DFT results

## FeAs2 in Pnnm, -3% uniaxial strain along [100]
GW (G₀W₀@PBEsol) results
calculated smallest direct gap: 0.667 eV

## ordered Ge₀.₇₅Si₀.₂₅ in P-4m2, tetragonal, (001) plane strained biaxially by +1.5%
DFT (PBEsol) results
remark: doubtful: the gap is so narrow that the bands may be crossed or inverted
calculated smallest direct gap: 0.431 eV

## cooperite (PtS)
DFT (PBEsol) results
calculated smallest direct gap: 0.524 eV
observed: optical gap 0.8 eV (tetragonal, B17, polycrystal)

## LiC in Immm, orthorhombic, (001) plane strained biaxially by +1.6%
GW (G₀W₀@PBE) results
calculated smallest direct gap: 5.732 eV

## ordered In₀.₅Al₀.₅N in P3m1, trigonal, (10-10) plane strained biaxially by -2.4%
HSE06@PBE results
calculated smallest direct gap: 2.144 eV
observed: In0.5Al0.5N (alloy, wurtzite, P63mc): optical gap 2.56 eV (film, sputtered on sapphire, degenerate n-type 10^20-10^21 cm-3, Burstein-Moss shifted)

## cubic BP
GW (G₀W₀@PBE) results
calculated smallest direct gap: 4.331 eV
observed: BP (F-43m): smallest direct gap 4.25 eV (film, photo- and electroreflectance)

## 2H-SnS2 in P-3m1, at 6 GPa
HSE06@PBE results
calculated smallest direct gap: 2.370 eV
observed: SnS2 (P-3m1) at ambient pressure: smallest direct gap 2.88 eV (optical measurement)

## zinc-blende GaP in F-43m, at 2 GPa
GW (G₀W₀@PBE) results
calculated smallest direct gap: 3.001 eV
observed: GaP (F-43m) at ambient pressure: smallest direct gap 2.76 eV (E0 transition)

## RbBr in Fm-3m, on the lattice of KBr
HSE06@PBE results
calculated smallest direct gap: 5.866 eV
observed: unstrained RbBr (NaCl structure, Fm-3m): band gap 7.2 eV

## YScIn₂N₄ in P4mm, tetragonal
HSE03 results
calculated smallest direct gap: 1.522 eV

## moissanite-6H (SiC), relaxed from P63mc
DFT (r2SCAN) results
calculated smallest direct gap: 3.555 eV
observed: SiC (3C, F-43m): smallest direct gap 5.8 eV (X5v-X1c critical point transition, assigned with band calculation, reflectivity)

## CuAu-I Ga₀.₅Al₀.₅As
hybrid DFT (HSE06) results
calculated smallest direct gap: 1.902 eV